At the binary-encounter-Bethe (BEB) theory on Hartree-Fock orbitals with an ωB97M-V threshold level, gaseous BH3(thf) (name: trihydrido(tetrahydrofuran)boron) (remark: not checked against measurements) shows a total electron impact ionisation cross-section at 100 eV of 13.7 Å², a total electron impact ionisation cross-section at 200 eV of 11.0 Å², a total electron impact ionisation cross-section at 500 eV of 6.48 Å² and a total electron impact ionisation cross-section at 1000 eV of 3.94 Å². At the optB88-vdW//rev-vdW-DF2 level, an adlayer of CN on Ru(10-15) (1.35 nm² cell) shows a mean energy of formation per adspecies at a surface density of 0.7 nm⁻², relative to CH$_{4}$(g), NH$_{3}$(g) and H$_{2}$(g) of 0.80 eV, a mean energy of formation per adspecies at a surface density of 3.0 nm⁻², relative to CH$_{4}$(g), NH$_{3}$(g) and H$_{2}$(g) of 0.98 eV, a mean energy of formation per adspecies at a surface density of 5.9 nm⁻², relative to CH$_{4}$(g), NH$_{3}$(g) and H$_{2}$(g) of 1.35 eV, a mean energy of formation per adspecies at a surface density of 7.4 nm⁻², relative to CH$_{4}$(g), NH$_{3}$(g) and H$_{2}$(g) of 1.54 eV and a mean energy of formation per adspecies at a surface density of 8.9 nm⁻², relative to CH$_{4}$(g), NH$_{3}$(g) and H$_{2}$(g) of 1.74 eV. According to ωB97M-V//ωB97X-D3(BJ), gaseous GeH2Cl2 (name: dichlorogermane) has a change in cation energy upon geometry optimization from the neutral structure of -0.57 eV. At the r2SCAN level, SiC (space group No. 186) (4H structure, compressive strain applied along [0001], other strain components free to relax) shows a transverse strain perpendicular to the loading direction and to [2-1-10] at 0.8% compressive strain of 0.1 %, a transverse strain perpendicular to the loading direction and to [2-1-10] at 2% compressive strain of 0.2 %, a transverse strain perpendicular to the loading direction and to [2-1-10] at 4% compressive strain of 0.4 %, a transverse strain perpendicular to the loading direction and to [2-1-10] at 6% compressive strain of 0.6 %, a transverse strain perpendicular to the loading direction and to [2-1-10] at 8% compressive strain of 0.9 % and a transverse strain perpendicular to the loading direction and to [2-1-10] at 10% compressive strain of 1.3 %. According to B3LYP-D4/C-PCM, the intermediate in the aqueous cleavage of the Si-N bond of Si(NH2)2(OH)-NH2 (a cluster model of silicon nitride) by HF with H3O⁺ (3 further explicit waters, etchant at 1 mol/L, its parts already together, associative path; at this point: adduct) has a r(Si–N_leaving) of 1.940 Å, a Si-F bond length (entering group) of 1.640 Å and an angle between the newly formed bond and the leaving-group bond of 88 degrees. According to PBE0-D4//rev-vdW-DF2, solid Fe(C8H7F3NOS)2(OtBu) (C8H7F3NOS has SMILES Cc1nc(C=C([O-])C(F)(F)F)sc1C) (molecular crystal, SG P-1, 2 f.u./primitive cell) (remark: the same calculation in rev-vdW-DF2 missed its lab check on differences between like compounds) has a sublimation energy excluding zero-point and thermal contributions of 160.5 kJ mol⁻¹, an estimated sublimation enthalpy ΔH$_{sub}$ at 298 K (static ΔE$_{sub}$ − 2RT) of 155.5 kJ mol⁻¹ and a D4 term of the sublimation energy excluding zero-point and thermal effects of 177.9 kJ mol⁻¹. According to r²SCAN + Boltzmann transport with a constant relaxation time, SrPd$_{2}$Ge$_{2}$ (space group No. 139) (r2SCAN lattice parameters and atomic positions) (remark: this method missed its lab check on Hall coefficients for a constant mean free path) has an ordinary Hall coefficient for B ∥ a and ω$_{cτ}$ ≪ 1 at 295 K (R$_{H}$ < 0 for electrons) of 1.76 ×10⁻¹⁰ m³/C, a low-field ordinary R$_{H}$ (295 K, H ∥ c) of -0.031 ×10⁻¹⁰ m³/C and a direction-averaged initial slope dρ_H/dB of the ordinary Hall resistivity at 295 K (negative if electron-like) of 1.17 ×10⁻¹⁰ m³/C. According to PBEsol, wurtzite Al$_{0.75}$Sc$_{0.25}$N with Zn on 2.08% of the cation sites and O on 2.08% of the anion sites (fully relaxed, single Al$_{35}$Sc$_{12}$ZnN$_{47}$O SQS, single domain) (remark: not checked against measurements) has an elastic constant C$_{11}$ of 307 GPa, an elastic constant C$_{12}$ of 143 GPa, an elastic constant C$_{13}$ of 127 GPa, an elastic constant C$_{33}$ of 225 GPa and an elastic constant C$_{44}$ of 95 GPa. According to rev-vdW-DF2 on r²SCAN+rVV10 geometries, single W atom on S-deficient freestanding monolayer 1T-TiS$_{2}$, with a closest pair of S atoms removed from the top and bottom surfaces (remark: the same calculation in r2SCAN+rVV10 missed its lab check; the empty opening is metastable; a lower state that displaces an atom of the sheet isn't counted) has a binding strength at the deepest site, measured from the isolated atom (positive if bound) of 6.38 eV and a ΔE$_{min}$ (ref. adatom on pristine sheet) of -0.25 eV. At the r²SCAN + transition-state theory with a kT/h prefactor level, a Si dangling bond (backed by three Si) near the interface of HfO2 on Si(001) (0.7 Å into the Si from interface 2, the lower (001) face of Si against HfO2, total charge 0, reaction: Si• + HCl → Si-Cl + H) (remark: one path at one site in one model; the released atom ends up bonded, not free; the products have a lower arrangement; not checked against measurements) shows a zero-point-corrected log10 of the reverse reaction rate in s⁻¹ at 125 °C of 0.4 and a zero-point-corrected log10 of the reverse reaction rate in s⁻¹ at 400 °C of 5.8. At the B3LYP-D4/C-PCM level, the intermediate in the aqueous cleavage of the B-O bond of [B(OH)3-OSiH3]⁻ (a cluster model of borosilicate glass) by water (3 further explicit waters, in pure water, dissociative path; at this point: with the bond broken and nothing in its place) shows a r(B–O_leaving) of 3.498 Å. At the rev-vdW-DF2 level, Ca/1H-TaS$_{2}$ monolayer with one upper-face S monovacancy (one Ca atom, no substrate) (remark: the same calculation in r2SCAN+rVV10 missed its lab check) shows an energy of the transition state for crossing the sheet, with the free atom as zero of 0.21 eV, a formation energy of the pass-through transition state, referenced to bulk Ca of 2.08 eV and an energy difference between the penetration transition state and an adatom on the pristine sheet, positive if the transition state is higher of 5.02 eV. At the transition-state theory on rev-vdW-DF2//r²SCAN+rVV10 level, the reaction O-[C4H12NSi]* + MoCl5 → O-MoCl4* + [C4H12NSi]Cl* at a full inhibitor layer of bis(dimethylamino)dimethylsilane (bound by SiMe2(NMe2)2 + H* → SiC4H12N* + C2H7N; 1.9 per nm²), less one molecule per cell, on amorphous-like RuO$_{2}$ layer on Ru(0001) with 3.8 surface OH per nm² (modelling Ru's native oxide) (1.57 nm² surface unit cell, gas-phase pressure of 10 Pa) (remark: not checked against measurements; a lower path may exist; from a constrained structure, not a true saddle; its electronic state is in doubt; one patch of a glass that a learned potential made; with estimated vibrations) shows an activation energy of the reaction from the adsorbed state, from the local Arrhenius slope at 400 °C of 5.12 eV, a log10(k/s⁻¹) from the adsorbed state at 400 °C of -25.1 and a log10 γ (γ = reaction probability per collision) at 400 °C of -24.3. At the rev-vdW-DF2 level, the Mg_Al defect in the topmost plane of the Al-terminated (110) surface of Al$_{3}$Ta (remark: this method missed its lab check on pure metals) shows a Mg_Al defect formation energy with chemical potentials from solid Mg and solid Al of 0.26 eV and an impurity segregation energy, E(this site) − E(same site type 5.3 Å deep) of -0.69 eV. According to transition-state theory on ωB97M-V//PBE0-D3(BJ), the gas-phase reaction AsH2(OiPr) → AsH3 + Me2CO (remark: not checked against measurements) has a base-10 logarithm of the high-pressure limiting rate constant (in s⁻¹) at 200 °C of -16.8, a base-10 logarithm of the high-pressure limiting rate constant (in s⁻¹) at 300 °C of -11.6 and a base-10 logarithm of the high-pressure limiting rate constant (in s⁻¹) at 400 °C of -7.9. According to ωB97M-V/SMD//B3LYP-D4, the aqueous reaction HF + Mo(O)2(OH)(OMo(O)2(OH)) → Mo(O)2F(OH) + Mo(O)2(OH)2 (undissociated molecules at 1 mol/L in pure water, no explicit solvent) (remark: checked against only a few measurements; the continuum hydrates HF too weakly) has a change in Gibbs energy on reaction at 25 °C of -15.1 kJ mol⁻¹ and an electronic reaction energy of -7.0 kJ mol⁻¹. At the r2SCAN level, an O atom (bonded to 1 In and 2 Ga; 3.31 Å from the defect) at interstitial H (charge -1; as a hydroxyl; nearest metals Ga at 2.5 Å, Ga at 2.7 Å, In at 2.8 Å, In at 3.0 Å and Ga at 3.2 Å) in amorphous In-Ga-Zn oxide (In:Ga:Zn = 2:3:1) (remark: not checked against measurements; a learned potential made the glass; it may ionize in a larger cell; metals trap two of the electrons, and in HSE06 such forms are almost never as stable as charge +1; without the cell's charged background, about 0.2 eV higher per unit of positive charge; with the core hole its sign may differ) shows an O 1s binding energy shift in the initial-state approximation, relative to the O mean in the pristine film of 0.16 eV and an initial-state oxygen 1s core-electron binding energy minus that of the same atom without the defect of -0.09 eV. According to r2SCAN, an In atom (with a share of the trapped electrons; neighbours O at 2.11, 2.13, 2.21 and 2.25 Å; nearest metal Zn at 2.74 Å; 2.8 Å from the defect) at interstitial H (charge -1; as a hydroxyl; nearest metals Zn at 2.3 Å, Ga at 2.5 Å, Zn at 2.6 Å, In at 2.8 Å and Zn at 2.9 Å) in amorphous In-Ga-Zn oxide (In:Ga:Zn = 4:2:3) (remark: a learned potential made the glass; it may ionize in a larger cell; metals trap two of the electrons, and in HSE06 such forms are almost never as stable as charge +1; includes a lasting rearrangement of the glass) has a change in atomic-sphere s occupancy Δn$_{s}$ (same atom, with the defect minus without) of 0.07. According to LAK on r²SCAN geometries, an O atom (bonded to 2 Ga and 1 Zn; 3.93 Å from the defect) at interstitial H (charge +1; as a hydroxyl; nearest metals Ga at 2.3 Å, Ga at 2.3 Å, Zn at 2.5 Å, In at 2.9 Å and In at 3.0 Å) in low-density amorphous structure of InGaZnO$_{4}$ at 5.53 grams per cubic centimetre (remark: such values missed their lab check; a learned potential made the glass; includes a lasting rearrangement of the glass) has a C_Q (e²qQ/h) of ¹⁷O of 4.11 MHz. According to r2SCAN, a Ge–Mg defect pair (Ge$_\text{Si}$–Mg$_\text{Si}$) in quartz (SiO$_{2}$) (space group No. 154) (in the q = -2 charge state) has a net Bader charge of one oxygen atom located 0.9 Å from the centre of the defect of -1.31 e, a q$_{Bader}$(O) for one atom 2.4 Å from the defect center (lower of 2 distinct values at this distance) of -1.60 e, a partial charge q from Bader analysis of one O atom 2.4 Å away from the defect center, the higher in signed value of 2 types there of -1.48 e, a q$_{Bader}$(O) for one atom 2.8 Å from the defect center (lower of 2 distinct values at this distance) of -1.60 e, a partial charge q from Bader analysis of one O atom 2.8 Å away from the defect center, the higher in signed value of 2 types there of -1.48 e and a q$_{Bader}$(O) for one atom 3.1 Å from the defect center (lower of 2 distinct values at this distance) of -1.59 e. According to ωB97X-D3(BJ), the post-reaction complex of the ligand exchange InCl$_{3}$ + AlH(CH$_{3}$)$_{2}$ → InHCl$_{2}$ + Al(CH$_{3}$)$_{2}$Cl in the gas phase (spin multiplicity 1) has a separation of the aluminum and chlorine atoms between which the reaction forms a bond of 2.31 Å and a Mayer bond order (MBO) of the Al–Cl bond created during the reaction of 0.63. According to r2SCAN, 4H-SiC (P63mc) with a substitutional Te concentration of 1.3×10²¹/cm³ (2.78% of C lattice sites) (periodic array of neutral dopants, site beside 4 Si (hexagonal), at the undoped r2SCAN lattice, second-lowest competing form, site symmetry 3m) (remark: not checked against measurements) has an energy relative to the preferred form with site symmetry m of 0.24 eV, a mean nearest-neighbour distance of tellurium of 2.364 Å, a shortest Te nearest-neighbor distance of 2.350 Å, a d$_{max}$(Te–NN) of 2.369 Å, a distance of Te from the ideal lattice position of 0.06 Å and a M$_{tot}$ per dopant of 0.51 μ_B. At the B3LYP-D4/C-PCM level, the first transition state (TS1) along the pathway by which HF breaks the Si–O bond of Si(OSiH$_{3}$)(OH)$_{2}$-OH (a cluster representing SiO$_{2}$) in water (3 further explicit waters, etchant at 1 mol/L, associative path; at this point: Si-F forms and 2 H transfers) shows a r(Si–O_leaving) of 1.671 Å, an unsigned wavenumber of the imaginary mode of 138 cm^-1, a forming Si–F bond distance of 2.079 Å and an attack angle relative to the bond to the leaving group of 83 degrees. According to r²SCAN on HSE06 geometries, interstitial Co in diamond cubic Si (space group Fd-3m) (charge +1, spin 1, about Td symmetry, nucleus: Si with 4 Si at 2.36 to 2.39 Å and 1 Co at 2.74 Å, 2.74 Å from the atom with the most spin, mean of 6 alike) has a Voronoi atomic spin population ρ of -0.004 electrons. According to r2SCAN, interstitial H in a stack of monoclinic HfO2(001) between TaC(001) electrodes (1.9 Å from the electrode's outer plane at interface 1, 7.5×10¹³ per cm²) (remark: one site in one model; only its sign was checked against measurements) has an electron barrier shift (positive for an increase in effective work function) of 0.13 eV. At the optB88-vdW//rev-vdW-DF2 level, the reaction CH3CH2CH2CH3* → CH3CH2CH2CH2* + H* on Si-terminated C49-TiSi2(021) (axes a < c < b) (remark: the same calculation in rev-vdW-DF2 missed its lab check) shows an activation energy from the adsorbed reactant of 1.64 eV and an apparent activation barrier, referenced to the gas-phase reactant of 1.19 eV. According to vdW-DF2, TaF$_{5}$ on unpassivated, bare Ir(111) (molecular adsorption, coverage 0.98 nm⁻²) has a shortest interfacial Ta-Ir bond, adsorbate Ta to substrate Ir of 3.33 Å. According to PBE0-D3(BJ)//ωB97X-D3(BJ), bond scission in a free CH$_{3}$CF$_{3}$ molecule to form CF$_{3}$ and CH$_{3}$ (parent molecule: 1,1,1-trifluoroethane) (remark: not checked against measurements) has a bond dissociation energy at 0 K of 4.22 eV. According to r²SCAN+rVV10, a short-circuited Pt(001)/BaTiO$_{3}$(001)/Pt(001) capacitor with a tetragonal P4mm film (21 cation planes thick, ending in TiO2, fcc Pt strained to fit the film, abrupt single-domain model) (remark: not checked against measurements; carriers spilled into the film in r2SCAN+rVV10, so barriers and fields reflect a pinned band edge, not the interface) has a P$_{z}$(E = 0) of the mid-film structure of 28.4 μC cm⁻² and an electric displacement field (D) at the film midplane of 27.7 μC cm⁻². At the HSE06 ΔSCF on r²SCAN geometries level, the Al–vacancy pair (Al$_\text{C}$–v$_\text{C}$) in cubic diamond (C) (charge -3, atom: C with 3 C at 1.51 to 1.52 Å and 1 Al at 2.00 Å, 2.0 Å from the defect) (remark: such values missed their lab check) shows a C 1s core-level shift relative to the perfect crystal of -4.94 eV. At the r²SCAN ΔSCF on r²SCAN+rVV10 geometries level, a Cl atom (bonded to Hf, and to Al of the surface; Cl-Hf 2.59 Å, Cl-surface Al 2.27 Å; one of 2 alike) of intact adsorbed HfCl4 on bare (0001) surface of α-Al$_{2}$O$_{3}$ (coverage 0.73 × 10¹⁴ cm⁻²) (remark: not checked against measurements; at best metastable, as a reacted form is lower) shows a Cl 2p3/2 core-electron binding energy shift (ΔCEBE) relative to Cl bound to Hf in an isolated HfCl$_{4}$ molecule of -1.50 eV, a Cl 2p3/2 binding-energy shift excluding final-state relaxation, relative to Cl bound to Hf in gaseous HfCl$_{4}$ of -0.63 eV and a final-state term of ΔBE(Cl 2p3/2) vs. gas-phase HfCl$_{4}$ (reference Cl bonded to Hf) of -0.87 eV. According to r2SCAN, L12 TaIr3 (space group Pm-3m) has a length of lattice vector a of 3.899 Å. In experiments on it, a = 3.889 Å (diffraction).